- TaMnNi2 [I4/mmm]: PET-OMat-S (machine-learned potential) cell volume per atom 12.6 Å^3/atom
- Sc$_{6}$C [P$\bar{3}$1m, No. 162]: MS2 cell volume per atom 22.1 Å^3/atom
- Ba$_{2}$IrO$_{4}$ [I4/mmm, No. 139], +1% biaxial strain parallel to (001): GGA-PBEsol cell volume per atom 15.2 Å^3/atom
- Na2CoSe2 [Ibam], spins parallel: GGA-PBEsol cell volume per atom 21.7 Å^3/atom
- As2Se5 [C2/m]: rev-vdW-DF2 cell volume per atom 25.1 Å^3/atom
- cubic CaSiO$_{3}$ perovskite [Pm$\bar{3}$m, No. 221], [001] axis strained uniaxially by -1.5%: r²SCAN cell volume per atom 9.1 Å^3/atom; vs expt.: unstrained CaSiO3 (P-1): volume 12.56 Å³/atom (diffraction)
- ordered MgS$_{0.2}$Se$_{0.2}$Te$_{0.6}$ [R3m, No. 160], [1$\bar{1}$00] axis strained uniaxially by +2.4%: MACE-MPA-0+D3(BJ) (machine-learned potential) cell volume per atom 29.6 Å^3/atom
- NiAs-type VS [P6$_{3}$/mmc, No. 194], under an applied pressure of 10 GPa: SevenNet-l3i5 (machine-learned potential) cell volume per atom 12.6 Å^3/atom; vs expt.: VS (P63/mmc) at ambient pressure: volume 14.21 Å³/atom (diffraction)